DFT results

## NaTaOCl₄ [No. 5], (100) biaxial strain, ε∥ = -2.4%, ε⊥ = 0
MACE-MPA-0+D3(BJ) (machine-learned potential) results
frequency of the lowest Γ-point optical mode (negative values denote imaginary frequencies): -50.70 1/cm

## BaCN₂ [No. 166]
DFT (PBEsol) results
calculated direct gap Eg,dir: 3.836 eV

## ordered Sr₀.₅Ca₀.₅Te [No. 123]
r2SCAN meta-GGA results
lattice constant a: 4.640 angstrom
lattice constant c: 6.561 angstrom
mass density: 4.501 g/cm^3
mean nearest-neighbour (NN) spacing: 3.281 angstrom
shortest Ca nearest-neighbor distance: 3.281 angstrom

## MgTaPd₆ [No. 123]
SG4 results
formation energy from the elements: -0.56 eV/atom

## 3R-YCuO₂, (0001) in-plane biaxial strain of +1.6%
PET-OMAD-S+D3(BJ) (machine-learned potential) results
volume per atom: 15.1 Å³/atom

## CuCrO₂ [No. 63]
TASK results
largest single-site spin moment (m_max): 3.011 μ_B
measured: CuCrO2 (R-3m): ordered moment = 2.8 μB (for Cr, give or take 0.2, the largest moment of an elliptical helix, at 5 K, by neutron diffraction, on a single crystal)

## ordered Ba₀.₅Sr₀.₅SnTe₂ [No. 10]
r2SCAN meta-GGA results
electron band mass: 0.23 m_e

## LaScPt2Ga2 [P-3m1]
PET-MAD-S 1.6 (machine-learned potential) results
volume per atom: 19.9 Å³/atom

## ordered Ta₀.₅Nb₀.₅PO₅ [No. 38]
HSE06 hybrid DFT results
electron band mass: 1.99 m_e

## Sc₂O₂S [No. 164], same cell size and shape as Sc₂O₂Se
r2SCAN+rVV10 results
calculated direct gap Eg,dir: 3.070 eV

## YSc2GaN4 [Pm]
r2SCAN+SOC results
orientationally averaged effective hole mass (harmonic average): 0.650 m_e

## In₃Ga₃AlAs₇ [No. 160], same cell size and shape as In₃Ga₃AlSb₇
HSE06 hybrid DFT results
calculated band gap: 0.00 eV